First-principles data

Mg3Zn5O8 (space group P3m1); PBEsol; ΔH_f: -1.9 eV atom⁻¹
NiAs-type magnesium sulphide (space group P63/mmc); mBJ; theoretical electronic band gap: 4.6 eV
SiTiZn2 (space group P4/mmm), +2% equibiaxial strain in (001), other strain components zero; SOGGA; DOS near E_F (about ±0.2 eV): 0.307 states/eV per atom; average Fermi velocity: 6.230 10⁵ m/s; total energy per atom referenced to zero strain: 10.26 meV atom⁻¹; ⟨σ_∥⟩ (tension positive): 6.110 GPa
InMgPt (space group F-43m); PET-OMat-S (machine-learned potential); wavenumber of the lowest-lying optical phonon at the Brillouin zone centre (negative if imaginary): 127.9 cm^-1
PtRuScZr (space group F-43m), (001) in-plane biaxial strain of +2%; LDA (VWN); theoretical electronic band gap: 0.0 eV
RhPSe (space group P213); HISS; theoretical lowest direct bandgap: 2.562 eV
C40 VSi2 (space group P6222); RPA@r²SCAN; ΔH_f: -0.4 eV atom⁻¹; vs expt.: formation enthalpy = -30 kcal/mol (298 K)
Hf2SnN (space group R-3m); mBEEF; ΔH_f: -1.0 eV atom⁻¹
ordered SnS0.5Se1.5 (space group Pm); rVV10; ΔH_f: -0.3 eV atom⁻¹
NiZrO3 (space group R-3), +1.5% biaxial strain in the (10-10) plane, other dimensions held; r²SCAN (remark: without LO-TO splitting); highest phonon wavenumber at q = 0 (without LO–TO splitting): 641 cm^-1
Mg2S3Se3Zn4 (space group P2/m); r²SCAN; ΔH_f: -0.9 eV atom⁻¹
cubic calcium hexafluorozirconate, (001) in-plane biaxial strain of +2.4%; HSE06; theoretical electronic band gap: 9.1 eV
AlCo2Fe (space group Fm-3m), (001) in-plane biaxial strain of -3%; PBEsol; DOS near E_F (about ±0.2 eV): 0.375 states/eV per atom; average Fermi velocity: 4.608 10⁵ m/s; spin polarisation in the vicinity of the Fermi level: 15.53 %; maximum local spin moment: 2.700 μB; total energy per atom referenced to zero strain: 17.03 meV atom⁻¹; ⟨σ_∥⟩ (tension positive): -8.036 GPa; vs expt.: CoFe0.5Al0.5 (Pm-3m): ordered moment = 2.68 μB (film, 10 nm, for Fe, 300 K, XMCD sum rules)
Br6CdRb2Sn (space group R3); PET-MAD-S 1.6 (machine-learned potential); ΔH_f: -1.5 eV atom⁻¹
Ag2InO4Sc (space group P-3m1); PET-OMAD-S+D3(BJ) (machine-learned potential); compression modulus: 134 GPa
BaSnV2O8 (space group P-3m1); HSE06; theoretical lowest direct bandgap: 5.097 eV